First-principles data

Calculations on a Pt_Li center in rock-salt ClLi [Fm-3m, No. 225] (sublattice concentration 1/16) with HSE06@PBE (remark: doubtful) yield a theoretical width of the largest electronic gap close to E_F of 2.306 eV. When undoped ClLi (rock salt, Fm-3m) is measured, the band gap is 9.4 eV (mostly low-temperature values).
With DFT (PBE), we obtain for a Va_Ga (q = 0) center (site 1 of 3) in ordered In0.5Ga1.5O3 [Cm, No. 8] (30-atom supercell) a theoretical width of the largest electronic gap close to E_F of 0.846 eV and a theoretical energy gap between occupied and unoccupied states of 0.023 eV. Experimentally, In0.5Ga1.5O3 (alloy, monoclinic beta-Ga2O3 type (dominant), C2/m) has a band gap of 4.55 eV (film).